PBE predicts that SbB₅N₆ [P3m1, no. 156] (on the lattice of AlB5N6) has a mean nearest-neighbour distance of 1.539 Å and a mean Sb-site bond distance (CN = 4) of 2.058 Å.
PBEsol predicts that ZrO₂ [P4₂/nmc, no. 137] (-0.8% biaxial strain in the (001) plane) has an atomic volume of 11.0 Å3/atom. Experimentally, unstrained ZrO2 (P42/nmc) has a volume of 11.16 Å³/atom (diffraction).
PBEsol predicts that YNbO₄ [P-4m2, no. 115] has a lowest optical-branch frequency at the BZ center (negative for an imaginary mode) of -191.6 1/cm and an orientationally averaged electronic relative permittivity ε_r,∞ of 6.691.
PBEsol gives CdIn₂S₄ [Fd-3m, no. 227] an atomic volume of 22.7 Å3/atom. In experiments on CdIn2S4 (Fd-3m), the volume is 22.48 Å³/atom (diffraction).
PBE predicts that ordered Na₀.₆Li₀.₄F [I4/mmm, no. 139] has an atomic volume of 11.5 Å3/atom.
PBEsol gives Al₃PAs₂ [Imm2, no. 44] an atomic volume of 22.0 Å3/atom.
RPBE gives BSb [Pm-3m, no. 221] a calculated VBM–CBM gap of 0.00 eV.
PBE predicts that CoAl [P-3m1, no. 164] (on the lattice of CoFe) has a net magnetic moment μ of 0.00 μB/atom.
PBEsol gives BaCuCoAs₂ [F222, no. 22] a calculated VBM–CBM gap of 0.00 eV.
PET-OMat-S (machine-learned potential) predicts that Hf₆FeTeS [P-6, no. 174] has a bulk modulus K of 118 GPa.
PBE predicts that LaTaN2O [Fmmm] (+2% uniaxial strain along [010]) (remark: doubtful) has a harmonic mean of the directional hole effective masses of 2.131 mₑ.
HSE06 predicts that alpha-SnS [Pnma, no. 62] has a calculated VBM–CBM gap of 1.43 eV. Experimentally, it has a band gap of 1.08 eV (300 K, optical absorption).